{"compound": "MoPt", "space_group": "Pmma", "method": "PBEsol", "density of states within about 0.2 eV of the Fermi level [states/eV per atom]": 0.717, "mean Fermi velocity [10⁵ m/s]": 3.781, "Drude plasma energy (mean over directions) [eV]": 5.112, "resistivity times mean free path, ρλ (mean over directions) [10⁻¹⁶ Ω m²]": 9.068}
{"compound": "TiB2 (titanium diboride)", "space_group": "P6/mmm, #191", "system": "on the lattice of MgB2", "method": "r²SCAN", "resistivity times mean free path, ρλ (in the basal plane) [10⁻¹⁶ Ω m²]": 23.89, "resistivity times mean free path, ρλ (along c) [10⁻¹⁶ Ω m²]": 25.07, "Poisson's ratio (Hill average)": 0.069, "longitudinal speed of sound in a polycrystal [km/s]": 10.26, "transverse speed of sound in a polycrystal [km/s]": 6.981, "elastic Debye temperature [K]": 1068, "measured": "unstrained TiB2 (P6/mmm): Poisson's ratio 0.11 (polycrystal), longitudinal speed of sound 11.3 km/s (ceramic, elastic shock wave velocity), transverse speed of sound 7.53 km/s (polycrystal, 293 K, evaluation of measured elastic moduli), Debye temperature 1217 K (from elastic constants, resonant ultrasound spectroscopy)"}